Simulation summary

Q: What does WC give for NiIrMnTa (space group Pmmm)?
A: The calculated energy band gap is 0.00 eV.

Q: What does HSE12 give for pyrochlore-type Zr$_{2}$La$_{2}$O$_{7}$?
A: The volume is 14.2 Å³/atom.
When it is measured, the volume is 14.35 Å³/atom (diffraction).

Task: estimate the EAM (force field) result for cubic Al$_{3}$Ti (+1.5% equibiaxial strain in (001), other strain components zero).
Answer: elastic strain energy 5.966 meV atom⁻¹ and direction-averaged in-plane stress σ$_{ip}$ (positive for tension) 3.643 GPa

Task: estimate the r2SCAN result for PdSrAs$_{2}$O$_{6}$ (space group R3m).
Answer: bulk modulus 68 GPa

Task: estimate the r2SCAN result for CuAl6 (space group I4/mmm) (-1.5% biaxial strain in the (001) plane).
Answer: strain component in the direction normal to (001) 1.696 %

Q: What does rev-vdW-DF2 give for CdI2-type SiS$_{2}$?
A: The volume is 18.2 Å³/atom.
In experiments on SiS2 (I-42d), the volume is 21.34 Å³/atom (diffraction).

Task: estimate the r2SCAN result for beta-TiAl$_{2}$O$_{5}$ (+2.4% equibiaxial strain in (001), other strain components zero).
Answer: average nearest-neighbor distance 1.886 Å, min. O–1NN distance 1.855 Å and longest O bond length in the first coordination shell 2.143 Å

Q: What does PET-OMat-S (machine-learned potential) give for Zn$_{3}$CoTi$_{4}$ (space group P4/mmm)?
A: The bulk modulus is 120 GPa.

Q: What does MACE-MPA-0 (machine-learned potential) give for BaSeP$_{2}$O$_{8}$ (space group C2/m)?
A: The lowest zone-centre optic mode frequency (negative when imaginary) is -72.88 cm^-1.

Task: estimate the SevenNet-0+D3(BJ) (machine-learned potential) result for Sr2NbN3 (space group C2/c) (+2% biaxial strain in the (001) plane).
Answer: elastic strain energy 5.144 meV atom⁻¹ and direction-averaged in-plane stress σ$_{ip}$ (positive for tension) 2.292 GPa

Q: What does PBEsol+DMFT give for TiMn2Cd (space group P4/mmm)?
A: The calculated energy band gap is 0.00 eV.

Q: What does r2SCAN give for SnCo$_{2}$Ti (space group P4/mmm) ((001)-plane biaxial strain: +1%)?
A: The strain component in the direction normal to (001) is -0.724 %.

Task: estimate the PBEsol result for Pd3Ni2 (space group C2/c) (no spin).
Answer: volume 13.0 Å³/atom

Task: estimate the LDA result for ULi$_{4}$O$_{5}$ (space group I4/m) (remark: doubtful: it includes the strain energy of another functional's geometry).
Answer: heat of formation -2.84 eV/atom
As measured, it has a formation enthalpy of -2639.4 kJ/mol (298.15 K, solution calorimetry).

Task: estimate the r²SCAN+D3(BJ) result for PtNO2F6 (space group Cmmm) (-0.8% uniaxial strain along [010]).
Answer: volume 12.4 Å³/atom

Task: estimate the SCAN result for AlAgSiSe$_{4}$ (space group I$\bar{4}$).
Answer: electron band mass 0.23 m_0

Q: What does r²SCAN+rVV10 give for PbZnSi$_{4}$N$_{2}$ (space group P$\bar{6}$m2)?
A: The average DOS within approximately ±0.2 eV of the Fermi level is 0.360 states/eV per atom.

Task: estimate the r²SCAN+rVV10 result for Sc4Se4TeS (space group C2/m).
Answer: heat of formation -1.83 eV/atom

Task: estimate the HSE06 result for Ca2Pb3O8 (space group C2/m).
Answer: calculated energy band gap 2.64 eV

Task: estimate the MACE-MPA-0 (machine-learned potential) result for Ga$_{3}$Co$_{6}$Fe (space group P2$_{1}$/m) (remark: without LO-TO splitting).
Answer: maximum zone-center phonon frequency (no LO-TO splitting) 261 cm^-1

Q: What does r2SCAN give for MgK2SiTeSe3 (space group Cm)?
A: The electron band mass is 0.53 m_0.

Task: estimate the r2SCAN result for InSc$_{5}$N$_{6}$ (space group P4/mmm) (-3% equibiaxial strain in (001), other strain components zero).
Answer: average nearest-neighbor distance 2.198 Å, min. N–1NN distance 2.198 Å and longest N bond length in the first coordination shell 2.364 Å

Task: estimate the r2SCAN result for ScO$_{2}$ (space group Fm$\bar{3}$m).
Answer: average DOS within approximately ±0.2 eV of the Fermi level 1.060 states/eV per atom, average electron speed at the Fermi level 2.706 10⁵ m/s and energy relative to the C2/m phase 400.0 meV atom⁻¹

Q: What does PBEsol give for MnCoP (space group P4/nmm)?
A: The average DOS within approximately ±0.2 eV of the Fermi level is 0.558 states/eV per atom, the DOS spin polarization near E$_{F}$ is -24.25 %, the largest single-site spin moment (m$_{max}$) is 2.504 Bohr magnetons, the E$_{MCA}$ (positive: easy axis, negative: easy plane) is -0.079 meV atom⁻¹, the magnetocrystalline anisotropy energy density (positive for an easy axis) is -1.151 MJ/m³ and the orbital contribution to the magnetic moment of the most magnetic element is 0.011 Bohr magnetons.